Calculated properties

crystal & space group & system & observed & theory & remark & result \\
\hline
InSnPBr & R3m, #160 & neutral $\mathrm{V_{P}}$, 28-atom supercell, referenced to the pure elements & - & SevenNet-l3i5 (machine-learned potential) & - & defect formation energy 0.43 eV \\
NbSi$_{3}$C$_{4}$ & P3m1, #156 & $\mathrm{Ta_{Nb}}$, on 1 of 4 sublattice sites & - & PET-OMat-S (machine-learned potential) & doubtful: the cell isn't fully relaxed & energy of substitution -0.25 eV \\
Al$_{6}$AsP$_{2}$Sb$_{3}$ & P31m, #157 & - & - & SevenNet-0+D3(BJ) (machine-learned potential) & - & bulk modulus K 67 GPa \\
NbReSi & P-62m & (10-10) surface, 5.9 Å film & - & RPBE & - & mean density of states in a window of roughly ±0.2 eV centred on E$_{F}$ 0.997 states/eV per atom \\
Mo-Ti compound MoTi & Pm$\bar{3}$m, #221 & - & - & PET-OMat-S (machine-learned potential) & - & volume per atom 15.8 A^3/atom \\
SnSi$_{3}$O$_{8}$ & Immm, #71 & - & - & HSE06 & - & calculated largest energy gap near the Fermi level 5.216 eV; calculated gap between the highest occupied and lowest unoccupied levels 5.216 eV \\
beta-tin & I4$_{1}$/amd, #141 & - & volume 27.06 Å³/atom (298 K, diffraction) & vdW-DF-cx & - & volume per atom 28.0 A^3/atom \\
ferrous chloride & R$\bar{3}$m, #166 & free-standing 2D crystal, 2 layers thick & - & PBEsol & - & mean density of states in a window of roughly ±0.2 eV centred on E$_{F}$ 0.854 states/eV per atom; spin polarization near the Fermi level -100 %; maximum atom-resolved spin moment 3.403 μ_B \\
TlAlPAs & P3m1, #156 & (11$\bar{2}$0) surface, d$_{slab}$ = 6.2 Å & - & optB88-vdW & - & CBM depth below vacuum 4.74 eV \\
Co-Cu-Al compound CoCuAl & - & (100) thin film, approx. thickness 7 Å, In instead of the outermost Al & - & vdW-DF & - & work function 4.07 eV \\
1T-tin diselenide & - & free-standing 2D crystal, 2 layers thick & - & PBE+D3(BJ) & - & cleaving energy 0.37 J m⁻² \\
C1 N1 Ti3 W1 & Imm2 & - & - & PBE & - & mean density of states in a window of roughly ±0.2 eV centred on E$_{F}$ 0.427 states/eV per atom \\
monoclinic KO$_{3}$Cl & - & (010) surface, d$_{slab}$ = 8.4 Å & - & PBE0@PBE & - & CBM depth below vacuum 0.64 eV \\
MgHgTe2 & R3m & - & - & PBEsol & - & enthalpy of formation -0.47 eV per atom \\
Sn$_{2}$Ge$_{3}$Se$_{2}$TeS$_{2}$ & Cm, #8 & - & - & SevenNet-l3i5 (machine-learned potential) & - & Hill shear modulus 9.12 GPa; E$_{VRH}$ 24.20 GPa; highest Gamma-point phonon wavenumber of the calculated cell 233.7 cm^-1; isotropic Poisson ratio (VRH) 0.326; polycrystalline longitudinal sound velocity 2.650 km s⁻¹; v$_{t}$ (polycrystal) 1.346 km s⁻¹ \\
SiCO$_{4}$ & C222$_{1}$, #20 & neutral $\mathrm{O_{i}}$, periodic cell with 24 atoms & - & PBE & - & calculated largest energy gap near the Fermi level 4.976 eV; calculated gap between the highest occupied and lowest unoccupied levels 4.976 eV \\
NaGeN & P6$_{3}$mc, #186 & (11$\bar{2}$0) surface, d$_{slab}$ = 7.8 Å & - & PBE+D3 & - & calculated E$_{gap}$ 0.82 eV \\
V-Mn-Co compound V$_{2}$MnCo & P4/mmm, #123 & (110) surface, d$_{slab}$ = 6.1 Å & - & r²SCAN & doubtful & mean density of states in a window of roughly ±0.2 eV centred on E$_{F}$ 0.883 states/eV per atom; spin polarization near the Fermi level -30.19 %; maximum atom-resolved spin moment 2.515 μ_B \\
WMoS$_{2}$Se$_{2}$ & Cm, #8 & neutral $\mathrm{W_{Mo}}$ (next to 5 S and 1 Se), periodic cell with 24 atoms & WMoS2Se2 (alloy, P63/mmc): optical gap 1.74 eV (nanostructure, UV-Vis absorbance) & LDA & - & calculated largest energy gap near the Fermi level 0.677 eV; calculated gap between the highest occupied and lowest unoccupied levels 0.677 eV \\
Pb2SSe & P4/nmm & Cl substituting for S, 1 in 8 & - & r²SCAN & - & a-axis length 4.314 Å; unit-cell edge length c 12.18 Å; mean distance between the dopant and its 6 nearest neighbours 3.151 Å; volumetric strain based on volume per atom 0.870 % \\
Ga-Al compound GaAl$_{7}$ & Cmmm, #65 & $\mathrm{Si_{Ga}}$, on 1 of 4 sublattice sites & - & PBEsol & - & a-axis length 8.181 Å; b-axis lattice constant 11.25 Å; unit-cell edge length c 2.814 Å; mean distance between the dopant and its 12 nearest neighbours 2.823 Å; volumetric strain based on volume per atom -0.634 % \\
double perovskite Sr2LiReO6 & Fm-3m & - & - & PBE & - & volume per atom 12.5 A^3/atom \\
ZrSnSe$_{2}$Te$_{2}$ & Pm, #6 & - & - & PBEsol & - & mean density of states in a window of roughly ±0.2 eV centred on E$_{F}$ 0.292 states/eV per atom \\
Y-Ru-Bi compound YRuBi & F$\bar{4}$3m, #216 & neutral $\mathrm{V_{Y}}$, 24-atom supercell, referenced to the pure elements & - & PBE & - & defect formation energy 2.86 eV \\